DFT results

V3Ru2Ir [C2/m, monoclinic] / DFT-HSE06 / formation enthalpy -0.4 eV per atom
ZrRuRhGa [F-43m, cubic], +1.12% shear deformation between [110] and [001] / SCAN / calculated band-gap energy 0.0 eV
B2 MnPd [Pm-3m] / rVV10 (remark: not the ground state) / volume 15 Å^3/atom [experiment: volume 15.63 Å³/atom (diffraction)]
Hf3PtAl3Si2 [P-62m] / MACE-MPA-0 (machine-learned potential) / elastic stiffness constant C44 104.6 GPa / VRH Poisson's ratio 0.309 / longitudinal sound speed in the polycrystalline material 5.091 km/s / aggregate shear-wave velocity VS 2.678 km/s / elastic-constant Debye temperature TD 347.9 K